Compound, Symmetry, System, Theory, Remark, Result, experimental value
CaCuSn, P4/nmm, -, r2SCAN, -, ρ × λ parallel to the c axis 63.27 10⁻¹⁶ Ω m², -
SnGeSi6, Pmm2, at 3 GPa, HSE06, -, lowest ω_opt(Γ) (< 0 if imaginary) 75.18 cm⁻¹, -
HgSnF6, R-3, -, PBEsol, -, static k value 7, -
MgSc2Se4, R-3m, -, r²SCAN+rVV10, doubtful: it includes the strain energy of another functional's geometry, E_form -1.6 eV/atom, -
Cu2AgSn2, P-3m1, -, AM05, -, volume 18 Å3/atom, -
Ca5Au2O8, I4/mmm, -, r2SCAN, without LO-TO splitting, highest Γ-point phonon frequency 632 cm⁻¹, -
Na2LiPO4, I-42m, -, MACE-MPA-0 (machine-learned potential), -, K_0 59 GPa, -
Mg5ZnO6, P-3m1, -, PBEsol, without LO-TO splitting, highest Γ-point phonon frequency 671 cm⁻¹, -
Mg4SnSb, P4/mmm, -, PBEsol, doubtful, density of states within about 0.2 eV of the Fermi energy 0.385 states/eV per atom, -
Mg2RhAl2In, C2/m, -, PBEsol, -, density of states within about 0.4 eV of the Fermi energy 0.362 states/eV per atom; modulus of rigidity (Hill average) 47.39 GPa; E_VRH 120.5 GPa; highest Γ-point phonon frequency of the simulation cell 419.3 cm⁻¹; VRH Poisson's ratio 0.272; polycrystalline longitudinal elastic wave velocity v_l 5.532 km s⁻¹, -
ordered Mg0.5Zn0.5Te, P3m1, -, HSE06, -, computed VBM–CBM gap 2.2 eV, -
Ba2SiO4 (barium orthosilicate), Fddd, -, optB88-vdW, -, volume 17 Å3/atom, Ba2SiO4 (Pnma): volume = 15.84 Å³/atom (diffraction)